Simulation summary

compound & space group & system & observed & theory & remark & result \\
\hline
Sc$_2$Se & P$\bar{3}$m1 & neutral O in an interstitial position (O$_{i}$), supercell of 27 atoms & - & AM05 & - & density of states N(E) averaged over approximately E$_F$ ± 0.4 eV 0.998 states/eV per atom \\
AuLi$_4$ & I4/m & - & - & r2SCAN & - & a 6.201 angstrom; unit cell dimension c 4.155 angstrom; mass density 4.672 g/cm^3; mean nearest-neighbour (NN) spacing 2.705 angstrom; average distance from Au to its 12 nearest neighbors 2.797 angstrom \\
Sc$_6$FeCoAg$_4$ & Amm2 & - & - & r2SCAN & - & average distance from Fe to its 8 nearest neighbors 2.758 angstrom \\
SrSiO$_3$ & R$\bar{3}$m & - & SrSiO3 (C2/c): volume = 14.92 Å³/atom (293 K, diffraction) & r2SCAN & - & average volume per atom 11 Å3/atom \\
Sc$_3$RhGa$_3$Si$_2$ & P31m & La-on-Sc substitution (La$_{Sc}$), on 1 of 9 sublattice sites & - & SOGGA & - & density of states N(E) averaged over approximately E$_F$ ± 0.4 eV 0.352 states/eV per atom \\
TiNi$_3$ & P6$_3$/mmc & - & TiNi3 (D024, P63/mmc): formation enthalpy = -140 kJ/mol & LDA & doubtful: it includes the strain energy of another functional's geometry & formation energy -0.5 eV per atom \\
AuAl & P4/nmm & - & AuAl (phase not stated): band gap = 0 eV (metallic, no gap) & PBEsol & - & theoretical VBM–CBM gap 0.0 eV \\
NbRuP(010) surface & Pnma & 5.6 Å slab & - & r2SCAN & - & mean nearest-neighbour (NN) spacing 2.395 angstrom; slab thickness between the outermost nuclei 3.842 angstrom; minimum interatomic distance 2.215 angstrom \\
Y2Ir5P2 & P4/mmm & neutral Ir vacancy (12-fold site), 36-atom cell, from the pure elements & - & PBEsol & - & E$_{form}$ 1.9 eV \\
Nb$_6$Mo$_5$Co & C2/m & neutral Mo-site vacancy (V$_{Mo}$) (site 2 of 3), pure-element reservoirs, 24-atom supercell & - & r²SCAN+rVV10 & doubtful: it includes the strain energy of another functional's geometry & E$_{form}$ 3.2 eV \\
TiHf5Zr3 & P-62m & - & - & PBEsol & - & average volume per atom 21 Å3/atom \\
LaAuSi & P6$_3$/mmc & neutral Si-site vacancy (V$_{Si}$), pure-element reservoirs, 24-atom supercell & - & HSE06 & doubtful: it includes the strain energy of another functional's geometry & E$_{form}$ 2.1 eV \\
GaAl5N5P & Cm & neutral N vacancy (site 5 of 5), 36-atom cell, from the pure elements & - & SOGGA & doubtful: it includes the strain energy of another functional's geometry & E$_{form}$ 4.8 eV \\
K$_2$S$_3$(100) surface & Cmc2$_1$ & 14.3 Å slab & - & PBEsol & - & specific surface energy 0.3 J/m^2 \\
Sc$_3$Pt$_2$Ga$_3$ & - & (10$\bar{1}$0)-cut slab, film thickness ~12 Å, plane indexed on the ordered lattice, Pd replacing the outermost Pt atoms & - & HISS & - & theoretical VBM–CBM gap 0.0 eV \\
Ba$_2$Au & Fd$\bar{3}$m & - & - & SevenNet-0 (machine-learned potential) & - & minimum optical phonon frequency ω$_{min}$ at the Γ point (imaginary modes negative) 25.53 1/cm \\
SrH$_4$N$_2$ & Fddd & Sc-on-Sr substitution (Sc$_{Sr}$), on 1 of 4 sublattice sites & - & PBEsol & doubtful: it relaxed to a cell whose proportions differ from the given one's by over 8% & total magnetic moment per cell 0.333 μ_B; maximum site-projected spin moment 0.009 μ_B \\
AmCl$_3$ & P6$_3$/m & neutral Li in an interstitial position (Li$_{i}$), supercell of 24 atoms & - & PBEsol+U & - & total magnetic moment per cell 37 μ_B; maximum site-projected spin moment 5.903 μ_B \\
Sc4Zr5 & I4/mmm & (100) surface, 9.5 Å film & - & WC & - & workfunction 3.2 eV \\
InGa$_4$As$_2$Sb$_3$(11$\bar{2}$0) surface & R3m & 4.3 Å slab & - & r2SCAN & - & specific surface energy 0.4 J/m^2 \\
cubic Mg$_2$Ge & - & - & band gap = 0.55 eV (polycrystal, thermal gap, extrapolated to 0 K) & HSE06 & - & theoretical VBM–CBM gap 0.5 eV \\
PdNi$_6$(11$\bar{2}$0) surface & R$\bar{3}$m & 5.0 Å slab & - & r2SCAN & - & workfunction 4.4 eV \\
TeSeF & P$\bar{1}$ & 2D slab, 3L & - & rVV10 & - & workfunction 5.6 eV \\
Mn$_3$Co$_4$Si & I4/mmm & Ti-on-Mn substitution (Ti$_{Mn}$) (site 1 of 2), on 1 of 12 sublattice sites & - & r2SCAN & doubtful & density of states N(E) averaged over approximately E$_F$ ± 0.4 eV 0.550 states/eV per atom; spin polarisation near the Fermi level 64.02 %; total magnetic moment per cell 49 μ_B; maximum site-projected spin moment 3.293 μ_B \\